r²SCAN predicts that RhYGe (Pnma) has an average volume per atom of 18.7 Å^3/atom. VASP (PBEsol with hybrid band edges) predicts that WS2 with 30% MoS2, doped with 10^20.7 cm⁻³ Ta, grown at 900 °C with anion share 0.7 and 10^−4 bar of hydrogen, annealed at 550 °C (remark: hydrogen from H2 or its compound with the anion, whichever gives it the lower chemical potential) has a base-10 logarithm of the hole concentration per cm³ of 20.70, a log₁₀ of the solubility C_sol in cm⁻³ of 20.53 and a supersaturation (μ − μ_sat) of 0.191 eV. r2SCAN+rVV10 gives a (001)-oriented surface of NiNaGe (P4/nmm) (spin polarization neglected) a surface energy per unit area of 0.34 J/m2. Our DFT code (PBEsol) gives Si: the Si(001) surface with 1 Al and 2 O added, structure ab45d7 an energy relative to the initial configuration of 0.28 eV. r²SCAN gives Ni₃MgTb₃Li (Cm) an average volume per atom of 20.6 Å^3/atom. Experimentally, Au2Ba (P6/mmm) has a volume of 27.44 Å³/atom (diffraction). GGA-PBE gives Au₂Ba (P6/mmm) an average volume per atom of 29.1 Å^3/atom. Our DFT code (rVV10) gives ZIF(Zn) with F at ligand site 2 and Cl at sites 4 and 5 a static permittivity of 2.36, a volumetric mass density of 1.55 g/cm3 and a largest cavity diameter (LCD) of 8.20 Å. r²SCAN predicts that Cu₄Y₂La (Immm) has an average volume per atom of 21.2 Å^3/atom. r2SCAN+rVV10 gives Be₄LaCsN₄ (P4/mcc) a mass per unit volume of 4.67 g/cm3, a decomposition energy ΔE_d (compound minus competing phases) of 195 meV atom⁻¹ and an E_coh per atom of 4.97 eV per atom. HSE (33% exact exchange) with PBEsol spin-orbit shift gives GaAs doped to 10^19.6 cm⁻³ with beryllium and grown at 900 °C with the anion chemical potential a fraction 0.53 of the way from the anion-poor to the anion-rich limit an acceptor ionisation energy of 0.0205 eV. r²SCAN predicts that CuLaGe (P-6m2) has a heat of formation of -0.72 eV per atom. VASP (PBEsol) predicts that silicon strained by +0.15% and containing 4×10¹⁴ aluminum atoms per cm³ has a dopant ionization energy of 43.8 meV and a square root of the mean-square radius of 2.59 nm. r2SCAN+rVV10 gives a (22-1)-oriented surface of VOF₃ (Cc) a surface energy per unit area of 0.24 J/m2. GGA-PBE gives Pt₆Li₃Rb (P-62m) an average volume per atom of 19.7 Å^3/atom. r²SCAN gives PbOs₂Th₂ (Cmmm) a heat of formation of -0.29 eV per atom. Experiment gives AlNi3 (Pm-3m) a density of 7.5 g/cm³. GGA-PBEsol gives gamma′-AlNi₃ a mass per unit volume of 7.74 g/cm3 and an electronic DOS g(E_F) of 0.86 per eV per atom. r²SCAN gives a (001)-oriented surface of SnPt₄PdP (P4/mmm) a surface energy per unit area of 0.92 J/m2. RPBE gives a (10-14)-oriented surface of ZrPrN₂ (R-3m) a RPBE energy of CH₄ fragments coadsorbed on neighboring sites of 0.57 eV. VASP (PBE, initial state) predicts that H3CO–Si(CH2)–O–Si(O)(O)–F dimers at +2% strain has an O 1s XPS peak shift of -0.43 eV and a Si 2p CLS (right atom) of 1.91 eV. r²SCAN gives PtLa₂CaGe₂ (C2/m) a mass per unit volume of 6.97 g/cm3, a decomposition energy ΔE_d (compound minus competing phases) of 73 meV atom⁻¹, an E_coh per atom of 4.87 eV per atom and an electronic DOS g(E_F) of 0.65 per eV per atom. r²SCAN gives Ta₃N₅ (C2/m) a magnetic moment per atom of 0.00 Bohr magnetons per atom. Measurements on InBF4 (Pnma) find a volume of 16.09 Å³/atom (diffraction). r2SCAN+rVV10 gives InBF4 (Pnma) an average volume per atom of 14.8 Å^3/atom. r2SCAN+U, scaled to measurement predicts that AlScMgO₄ (P2/m) (ion: Mn4+) has a r2SCAN+U photon energy of the ²E_g → ⁴A_2g line of tetravalent manganese of 1.93 eV. r²SCAN gives Dy5Pd2Al (I4/mcm) a heat of formation of -0.61 eV per atom. RPBE predicts that the (112) surface of UIr2Si2 (P4/nmm) has an E_ads(O) from RPBE of -1.20 eV. r²SCAN gives Mg₂AlO₆P (C2/m) a heat of formation of -2.90 eV per atom. PBE bands corrected to HSE06 with PBE electron-phonon scattering, in energy-diffusion and device equations predicts that 2H-BP (thickness 20 µm, doping 2e15 cm⁻³) has a voltage at breakdown of 933 V. r2SCAN energies of spin-polarised determinants gives the NV⁻ defect in diamond strained by (+2, +2, −1)% a singlet energy relative to the triplet of 0.27 eV. r²SCAN predicts that Be₂Cu₂Rh (I4/mmm) has a magnetic moment per atom of 0.00 Bohr magnetons per atom. r2SCAN+rVV10 predicts that calcite-type AlBO₃ (R-3c) has a magnetic moment per atom of 0.00 Bohr magnetons per atom. r²SCAN predicts that Heusler Ni₂MgSb has a heat of formation of -0.20 eV per atom. r²SCAN gives a (10-12)-oriented surface of AuMg₃ (P6₃/mmc) a surface energy per unit area of 0.96 J/m2.